First-principles data

PET-OMAD-S (machine-learned potential) run on orthorhombic ordered In0.5Ga0.5P0.5Sb0.5 (space group Pmm2) finished: volume = 26.8 Å3/atom
optB88-vdW run on rhombohedral ordered GaTe0.25Se0.5S0.25 (space group R3m), biaxially strained by +1.5% in the (0001) plane finished: calculated lowest direct bandgap = 0.373 eV
rev-vdW-DF2 run on CrSBr (space group Pmmn), at 4 GPa finished: highest spin magnetic moment among all atomic sites = 2.855 Bohr magnetons [measured: CrSBr (Pmmn): ordered moment 3.09 μB (for Cr, at 1.8 K, by neutron diffraction, on a powder)]
DFT (PBEsol) run on hexagonal CoSe (cobalt(II) selenide) (space group P6_3/mmc), uniaxially strained by -1.2% along [0001] (remark: without LO-TO splitting) finished: highest optical phonon frequency at Γ = 269 cm-1
PET-OMat-S (machine-learned potential) run on hexagonal Pt2Si (diplatinum silicide) (space group P6_3/mmc), at 16 gigapascals finished: volume = 14.1 Å3/atom [measured: Pt2Si (I4/mmm) at ambient pressure: volume 15.49 Å³/atom (diffraction)]
r2SCAN+rVV10 run on monoclinic ordered W0.5Mo0.5S2 (space group C2/m), at 6 gigapascals finished: directionally averaged hole effective mass (harmonic mean) = 0.509 m0
DFT (LDA) run on cubic Li2O3 (space group Pn-3m) finished: volume = 8.2 Å3/atom
DFT (PBE) run on tetragonal Ag9InSbSn (space group P4mm), uniaxially strained by +2.4% along [110] finished: volume = 19.6 Å3/atom
PET-MAD-S 1.6 (machine-learned potential) run on Sn2C5Si (space group P3m1) finished: second-order elastic constant C44 = 38.41 GPa, Poisson's ratio from the Hill-averaged bulk and shear moduli = 0.427
DFT (PBE) run on trigonal GeSi5 (space group P3m1) finished: lattice parameter a = 3.887 angstrom, lattice parameter c = 19.27 angstrom, crystallographic density Dx = 2.807 g cm⁻³, average nearest-neighbor distance = 2.384 angstrom, minimum first-shell distance around Ge = 2.398 angstrom, longest Ge–neighbour distance in the first coordination sphere = 2.442 angstrom
PET-OMat-S (machine-learned potential) run on α-LiMgP finished: volume = 18.0 Å3/atom
PET-MAD-S 1.6 (machine-learned potential) run on tetragonal ordered Ba0.5Sr0.5TaO3 (space group P4/mmm), uniaxially strained by +0.8% along [100] finished: volume = 13.4 Å3/atom
DFT (PBE) run on Sc2InGaN4 (space group R-3m) finished: volume = 11.5 Å3/atom
PBE+D3(BJ) run on rhombohedral As2STe2 (space group R3m) finished: lowest ω_opt(Γ) (< 0 if imaginary) = -49.04 cm-1
vdW-DF-cx run on AuCu3-type In3Y (space group Pm-3m) finished: volume = 24.1 Å3/atom [measured: volume 24.33 Å³/atom (diffraction)]
DFT (r2SCAN) run on tetragonal GePb3Se4 (space group P4/mmm) finished: formation energy = -0.50 eV/atom